At the HSE06 level, Co5Li2MnNa6O28W6 (space group Cm) shows a calculated bandgap energy of 2.5 eV. At the r²SCAN+rVV10 level, B-ditantalum pentoxide (space group C2/c) shows a B0 of 142 GPa. According to r²SCAN+rVV10, SrMo6Se6 (space group P-1) has a net magnetic moment μ of 0.0 Bohr magnetons per atom. At the HSE06 level, strontium monotelluride (SrTe) (space group P63/mmc) shows a calculated bandgap energy of 2.6 eV. Experiment gives SrTe (Fm-3m) a smallest direct gap of 3.6 eV (optical spectroscopy). At the r2SCAN level, Be3CsF9Mg (space group P-6c2) shows a modulus of elasticity in shear of 28 GPa and a Young modulus of 71 GPa. According to r²SCAN+U, InTiF4 (space group Pnna) has a calculated bandgap energy of 2.1 eV. At the r²SCAN+rVV10 level, La2PdS5 (space group Pc) shows a crystal density of 5.19 g/cm^3, a formation energy with respect to competing phases of 30 meV/atom and an atomisation energy per atom of 5.26 eV per atom. At the r2SCAN level, Cu6ZnO8 (space group Fm-3m) shows a crystal density of 5.22 g/cm^3, a formation energy with respect to competing phases of 46 meV/atom, an atomisation energy per atom of 3.97 eV per atom and a density of states at the Fermi level of 0.20 per eV per atom. According to r²SCAN+U, 3R-copper aluminum dioxide has a ΔHf of -2.4 eV per atom. At the HSEsol level, BCsFO4P (space group P213) shows a calculated bandgap energy of 8.1 eV. According to r²SCAN+U, Cu3O5W (space group Amm2) has a ΔHf of -1.3 eV per atom. According to r²SCAN+rVV10, CrKSb (space group P4/nmm) has a net magnetic moment μ of 1.3 Bohr magnetons per atom.